According to r2SCAN, Ti8Co3Ag [P4/mmm] has a magnetization M of 0.14 μ_B/atom.
At the MS2 level, ordered In0.5Ga0.5N [R3m] shows a computed direct band gap of 0.168 eV. Experiment gives In0.5Ga0.5N (alloy, wurtzite, P63mc) a band gap of 1.75 eV (film, 295 K, optical absorption).